Calculated properties

With DFT-HSE06, we obtain for Mg$_{10}$ZnO$_{10}$(OH)F (No. 166) a calculated bandgap energy of 5.11 eV.
With r2SCAN+rVV10, we obtain for Cd$_{2}$SF$_{2}$ (No. 137) a compression modulus of 80 GPa.
With r2SCAN+rVV10, we obtain for Cd$_{4}$SeS$_{3}$ (No. 31) a calculated density of 5.02 g/cm³, an energy relative to competing phases of 2 meV/atom and a cohesive energy (E$_{coh}$) of 2.93 eV atom⁻¹.
Calculations on the (11-20) facet of SrLa$_{7}$GaAl$_{7}$O$_{24}$ (No. 146) with DFT-r2SCAN yield a γ$_{surf}$ of 1.53 J m⁻².
With DFT-r2SCAN, we obtain for Sr3Ca(O2)4 (P4/mmm) a total magnetic moment per atom of 0.00 μB per atom.
Calculations on spinel CdIn$_{2}$S$_{4}$ with DFT-r2SCAN yield a G-modulus of 24 GPa and an E of 66 GPa.
Calculations on a neutral calcium-site vacancy ($\mathrm{V_{Ca}}$) in Ca$_{2}$Rh$_{2}$Al (No. 71) (Ca-rich growth conditions) with DFT-r2SCAN yield an E$_{f}$ of 2.85 eV.
Calculations on interstitial hydrogen ($\mathrm{H_{i}}$) in TlYTeSe (No. 166) with a hydrogen-like model (on r2SCAN+rVV10's band mass) (remark: a hydrogen-like estimate) yield a min(E$_{T}$ − E$_{V}$, E$_{C}$ − E$_{T}$) for the deepest defect level of 0.01 eV and an acceptor ionisation energy (E$_{A}$ − E$_{V}$) of 0.01 eV.
Calculations on VS (No. 194) with DFT-r2SCAN yield an energy advantage of parallel spin alignment over the best alternative arrangement of -353 meV per magnetic atom.
Calculations on CuPTe2 (#15) with r2SCAN+rVV10 yield a ΔH$_{f}$ of -0.01 eV atom⁻¹.
Calculations on Zn$_{4}$In$_{3}$Ga$_{3}$As$_{6}$Te$_{4}$ (No. 1) with r2SCAN+rVV10 yield a G-modulus of 31 GPa and an E of 79 GPa.
Calculations on Y$_{2}$CoSe (No. 63) with DFT-r2SCAN yield a V/N of 22.8 Å³/atom.
Calculations on K4BeP2 (R-3m) with DFT-r2SCAN yield a compression modulus of 19 GPa.
With DFT-r2SCAN, we obtain for the (100) facet of BaCu$_{4}$O$_{4}$ (No. 125) a ΔE_F* (r2SCAN) of 0.09 eV.
With r2SCAN+rVV10, we obtain for CePa3C4 (P4/mmm) a G-modulus of 76 GPa and an E of 197 GPa.
Calculations on LaPtSb (F-43m) with DFT-HSE06 yield a calculated bandgap energy of 0.78 eV.
Calculations on the (100) surface of BaPbS2 (P21/c) with DFT-r2SCAN yield a γ$_{surf}$ of 0.31 J m⁻².
With DFT-HSE06, we obtain for GaAs (No. 136) a V/N of 24.2 Å³/atom. As measured, GaAs (F-43m) has a volume of 22.59 Å³/atom (diffraction).
Calculations on Ba$_{2}$GaSbO$_{6}$ (No. 225) with evGW0 yield a calculated bandgap energy of 2.78 eV.
With DFT-r2SCAN, we obtain for RhCu$_{9}$Al$_{8}$ (No. 166) a total magnetic moment per atom of 0.00 μB per atom.
With the study of a defect (r2SCAN, along one configuration coordinate), we obtain for N on O's site in Cu3Sc2GaO6 (P63/mcm) a width of the acceptor-related luminescence band at room temperature of 0.42 eV and a Huang-Rhys factor of the defect of 6.1.
With DFT-HSE06, we obtain for Li2MgGeS4 (I-4) a calculated bandgap energy of 4.08 eV.
Calculations on ScIn$_{2}$Se$_{4}$ (No. 166) with vdW-DF-cx yield an E$_{exf}$ per unit area of 21.4 meV/Å².
Calculations on NbSi (No. 62) with DFT-r2SCAN yield a calculated density of 6.54 g/cm³, an energy relative to competing phases of 60 meV/atom, a cohesive energy (E$_{coh}$) of 6.14 eV atom⁻¹ and a density of states at the Fermi level of 0.54 per eV per atom.